Crystal & Space group & Case & Theory & Remark & Result & lab value \\
\hline
CsInSe3 & P21/c & - & r²SCAN+D3(BJ) & - & directionally averaged hole effective mass (harmonic mean) 1.276 m0 & - \\
α-potassium carbonate & - & - & mBJ & doubtful & directionally averaged hole effective mass (harmonic mean) 4.870 m0 & - \\
In₂GaAlS₆ & R3, No. 146 & - & PBE & - & directionally averaged hole effective mass (harmonic mean) 0.693 m0 & - \\
CsBi & P2₁/c, No. 14 & +6.75% [001]/[010] shear strain & PBE & - & directionally averaged hole effective mass (harmonic mean) 0.489 m0; E(ε) − E(0) 3.512 meV/atom; σ_shear 0.330 GPa & - \\
Cd3SiO5 & P4/nmm & +1% biaxial strain in the (001) plane & PBE+D3 & doubtful & directionally averaged hole effective mass (harmonic mean) 1.152 m0 & - \\
orthorhombic GeS & Pnma & - & LDA & - & directionally averaged hole effective mass (harmonic mean) 0.335 m0 & hole mass = 2.44 m_e (orthorhombic layered, along c, 77 K, ARPES) \\
ZrSnSSe₃ & P3m1, No. 156 & -1.2% isotropic strain within the (0001) plane & rev-vdW-DF2 & doubtful: the gap is so narrow that the bands may be inverted & directionally averaged hole effective mass (harmonic mean) 0.489 m0 & - \\
In₂GeSiO₇ & Cm, No. 8 & - & PBE+D3(BJ) & doubtful & directionally averaged hole effective mass (harmonic mean) 2.324 m0 & - \\
Si₅GeN₈ & Pm, No. 6 & -1.6% isotropic strain within the (100) plane & AM05 & - & directionally averaged hole effective mass (harmonic mean) 1.066 m0 & - \\
Sc₂Ge₂Se₅ & - & 2D sheet, under an in-plane biaxial strain of +2% & PBE & doubtful & directionally averaged hole effective mass (harmonic mean) 0.390 m0 & - \\
GaNbC₂ & P6₃mc, No. 186 & - & revTPSS & - & directionally averaged hole effective mass (harmonic mean) 0.753 m0 & - \\
PbSnOF₂ & Pmmn, No. 59 & - & PBEsol & - & directionally averaged hole effective mass (harmonic mean) 1.981 m0 & - \\
GeSi₃O₈ & C2/m, No. 12 & +2% [001] uniaxial strain, lateral dimensions fixed & PBE & - & directionally averaged hole effective mass (harmonic mean) 1.329 m0 & - \\
ScLuAl₂O₆ & R3, No. 146 & - & PBEsol & - & directionally averaged hole effective mass (harmonic mean) 2.683 m0 & - \\
HfZrGe₂O₈ & I-4m2, No. 119 & - & LDA & - & directionally averaged hole effective mass (harmonic mean) 2.337 m0 & - \\
orthorhombic calcium bromide & - & - & PBEsol & - & directionally averaged hole effective mass (harmonic mean) 0.864 m0 & - \\